We ran r2SCAN meta-GGA on rhombohedral Ba₃Lu₄O₉ in #155 and found that its volume is 16.2 Å³ per atom. Experimentally, Ba3Lu4O9 (R3) has a volume of 16.24 Å³/atom (diffraction).
When hexagonal NbBeB in #194 is calculated with GGA-PBEsol, the volume is 9.9 Å³ per atom.
We ran r2SCAN meta-GGA on TiWC2 in R-3m and found that its volume is 10.2 Å³ per atom.
When orthorhombic Sr₂MnAlO₅ in #46 is calculated with r2SCAN meta-GGA, the volume is 13.0 Å³ per atom.
When monoclinic Rb₃Cu₈Se₆ in #12 is calculated with GGA-PBE, the volume is 21.9 Å³ per atom. In experiments on it, the volume is 21.53 Å³/atom (diffraction).
We ran r2SCAN meta-GGA on La2CrReN6 in Fm-3m and found that its volume is 11.7 Å³ per atom.
When rhombohedral LuInSe₂ in #166 is calculated with r2SCAN+rVV10, the volume is 26.9 Å³ per atom.
We ran r2SCAN+rVV10 on trigonal MoTeSe in #164 and found that its volume is 23.2 Å³ per atom.
When SrCaHf2O6 in I-42m is calculated with r2SCAN meta-GGA, the volume is 13.3 Å³ per atom.
We ran r2SCAN+rVV10 on Sr(OH)2·2H2O in Cm and found that its volume is 10.1 Å³ per atom.
When Bi2HfO4F2 in I4/mmm is calculated with HSE06 hybrid DFT, the volume is 13.2 Å³ per atom.
When hexagonal LaCuSb in #194 is calculated with r2SCAN meta-GGA, the volume is 24.8 Å³ per atom.